DFT results

formula  symmetry  system  theory  average volume per atom [A^3/atom]  experimental value
CaHg2Sb2  No. 139  at 4 GPa  PET-OMat-S (machine-learned potential)  26.8  -
W2Mo2S5Se3  P3m1  +1.2% biaxial strain in the (0001) plane  PET-MAD-S 1.6+D3(BJ) (machine-learned potential)  19.3  -
CaFe2P2  No. 139  -  PET-OMat-S (machine-learned potential)  14.4  volume = 14.84 Å³/atom (diffraction)
FeIn2S4  No. 227  +2.4% uniaxial strain along [001]  PET-OMat-S (machine-learned potential)  21.9  -
WC-type NbN  P-6m2  -2.4% biaxial strain in the (10-10) plane  revTPSS  10.5  unstrained NbN (P-6m2): volume = 10.44 Å³/atom (diffraction)
NiZn5O6  No. 156  +1% biaxial strain in the (0001) plane  PBEsol  11.8  -
K2CuPCl6  Fm-3m  -  PBEsol  22.8  -
YAgZnP2  No. 156  -  PBEsol  18.7  -
K2NaScF6  No. 123  P4/mmm order with 67% unlike pairs  PET-OMAD-S (machine-learned potential)  15.3  K2NaScF6 (Fm-3m): volume = 15.20 Å³/atom (diffraction)
β-quartz SiO2  -  +1.5% uniaxial strain along [1-100]  non-SCC DFTB (tight binding)  13.1  unstrained SiO2 (P6222): volume = 13.23 Å³/atom (diffraction)
WC  P63mc  -  PBE  12.8  WC (P-6m2): volume = 10.38 Å³/atom (300 K, diffraction)
Ni3Sn2Sb2  No. 12  -3% uniaxial strain along [001]  MACE-MPA-0 (machine-learned potential)  18.3  -
In2GaAl3As6  Cm  -  SevenNet-l3i5 (machine-learned potential)  25.6  -
FeSb2  No. 140  +0.5% uniaxial strain along [001]  MACE-MPA-0 (machine-learned potential)  19.9  unstrained FeSb2 (Pnnm): volume = 20.32 Å³/atom (diffraction)
TaAs  Fm-3m  -  SevenNet-l3i5 (machine-learned potential)  18.0  -
ordered Si0.5Ge0.25Sn0.25  No. 25  -2.4% biaxial strain in the (001) plane  GFN1-xTB (tight binding)  24.2  -